DFT results

optB86b-vdW predicts that Zr3In (space group Pmmm) has a volume of 22 Å³/atom. In experiments on Zr3In (Pm-3m), the volume is 22.18 Å³/atom (diffraction). LAK predicts that HgAt (space group F-43m) (in the AgAt lattice) has a density of states within about 0.2 eV of the Fermi level of 0.579 states/eV per atom and a mean Fermi velocity of 5.127 10⁵ m/s. vdW-DF2 predicts that Cd2SSe (space group Cm) has a volume of 30 Å³/atom. DFT-PBEsol predicts that Hg2Zn2Se3Te (space group Cm) (ε_biax = +1.2% in the (001) plane) (remark: without LO-TO splitting) has a highest zone-center phonon frequency of 207 cm-1. DFT-PBEsol predicts that TiIrRhAl (space group I-4m2) has an elastic constant C13 of 171.2 GPa, an elastic constant C33 of 351.0 GPa, an elastic constant C44 of 120.2 GPa, a Poisson's ratio (Hill average) of 0.288, a longitudinal speed of sound in a polycrystal of 5.935 km/s and a transverse speed of sound in a polycrystal of 3.238 km/s. SOGGA predicts that NiAs-type IrSn (space group P63/mmc) (+1.5% biaxial strain in the (11-20) plane, other dimensions held) (remark: without LO-TO splitting) has a highest zone-center phonon frequency of 168 cm-1. DFT-r2SCAN predicts that WC-type RuB (ε_biax = -2% in the (10-10) plane) (remark: without LO-TO splitting) has a highest zone-center phonon frequency of 579 cm-1. SevenNet-0 (machine-learned potential) gives Ag2HgGeS3Te (space group Cm) (biaxially strained by +3% in the (001) plane, cell otherwise fixed) (remark: without LO-TO splitting) a highest zone-center phonon frequency of 298 cm-1. DFT-PBEsol predicts that Cd6SSeTe4 (space group P3m1) (remark: doubtful: the gap is so narrow that the bands may be inverted) has a hole mass (harmonic mean over directions) of 0.124 m_e. N12-SX gives wurtzite GaN (uniaxially strained by -1.2% along [1-100]) a calculated smallest direct gap of 3.426 eV. Experiment gives unstrained GaN (2H, P63mc) a band gap of 3.4 eV. DFT-HSE06 predicts that rhombohedral perovskite LaCuO3 (ε_biax = -0.5% in the (10-10) plane) (remark: doubtful) has a calculated smallest direct gap of 0.617 eV. r²SCAN+rVV10 gives Ge4SSeTe2 (space group R-3m) a formation energy of -0.1 eV/atom.